DFT results

When epsilon-titanium monoxide (-0.75% biaxial strain in the (0001) plane) is calculated with DFT-r2SCAN, the volume per atom is 10.2 Å^3/atom. When unstrained TiO (Fm-3m) is measured, the volume is 9.89 Å³/atom (diffraction).

When Sr2HfFeO6 (No. 225) is calculated with CHGNet 0.3.0 (machine-learned potential) (remark: without LO-TO splitting), the maximum zone-center phonon frequency (no LO-TO splitting) is 668 cm-1.

When V2Pt3 (No. 71) (at 4.5 GPa) is calculated with DFT-PBEsol, the volume per atom is 13.8 Å^3/atom.

When Al5N3O3 (No. 25) is calculated with SevenNet-l3i5 (machine-learned potential) (remark: without LO-TO splitting), the maximum zone-center phonon frequency (no LO-TO splitting) is 980 cm-1.

When Y2Nb2CSi2 (No. 12) is calculated with PBEsol+DMFT, the largest persistent d-electron local moment in the paramagnet is 0.119 μB, the largest equal-time local magnetic moment of any d shell is 1.703 μB and the quasiparticle mass enhancement is 1.057.

We ran SevenNet-l3i5+D3(BJ) (machine-learned potential) on Sr4PSbICl (No. 1) and found that its polycrystalline transverse sound velocity is 1.853 km s⁻¹ and its θD^el is 189.8 K.

We ran DFT-r2SCAN on In3S4 (No. 65) (-1% uniaxial strain along [010]) and found that its length of lattice vector a is 7.813 Å, its b-axis lattice constant is 10.55 Å, its c is 3.845 Å, its crystal density is 4.951 g/cm³, its average nearest-neighbor distance ⟨dNN⟩ is 2.638 Å and its shortest S–neighbor distance in the first coordination shell is 2.632 Å.

We ran TM on Ni2Se3 (No. 166) and found that its calculated electronic band gap is 0.00 eV.

When GdPdSn (No. 189) is calculated with PBEsol+SOC, the net magnetization is 2.35 μ_B/atom.

When HgCdSeTe (No. 156) is calculated with DFT-r2SCAN, the length of lattice vector a is 4.504 Å, the c is 14.74 Å, the crystal density is 6.663 g/cm³, the average nearest-neighbor distance ⟨dNN⟩ is 2.736 Å, the shortest Cd–neighbor distance in the first coordination shell is 2.709 Å and the longest Cd bond length in the first coordination shell is 2.857 Å.

When PdCo4 (I4/m) is calculated with PET-OMat-S (machine-learned potential), the formation energy is 0.05 eV/atom.

When BaCaHg2Bi4 (No. 74) is calculated with PET-OMAD-S (machine-learned potential), the volume per atom is 29.5 Å^3/atom.